HfZrS4 [No. 164] (+1.5% isotropic strain within the (0001) plane) was studied in SevenNet-l3i5+D3(BJ) (machine-learned potential), where its cell volume per atom equals 22.3 Å³/atom.
SrI2 [Pnma] (+0.75% uniaxial strain along [100]) was studied in PET-MAD-S 1.6 (machine-learned potential), where its cell volume per atom equals 43.5 Å³/atom. In experiments on unstrained SrI2 (Pnma), the volume is 42.38 Å³/atom (diffraction).
Within DFT (PBE), Ni2PdSn [No. 225] is found to have a cell volume per atom of 14.2 Å³/atom.
Within DFT (r2SCAN), CaTiO2Se [No. 25] is found to have a cell volume per atom of 16.4 Å³/atom.
W4GeSi7 [Pm] (+1.6% biaxial strain in the (001) plane) was studied in DFT (PBE), where its cell volume per atom equals 14.3 Å³/atom.
Within DFT (r2SCAN), SnSi4CGe4 [No. 160] is found to have a cell volume per atom of 20.5 Å³/atom.
Cu2TeSe [No. 187] (-3% isotropic strain within the (0001) plane) was studied in MS2, where its cell volume per atom equals 17.8 Å³/atom.
ZrSi3Ge4 [No. 25] was studied in PET-OMAD-S (machine-learned potential), where its cell volume per atom equals 23.0 Å³/atom.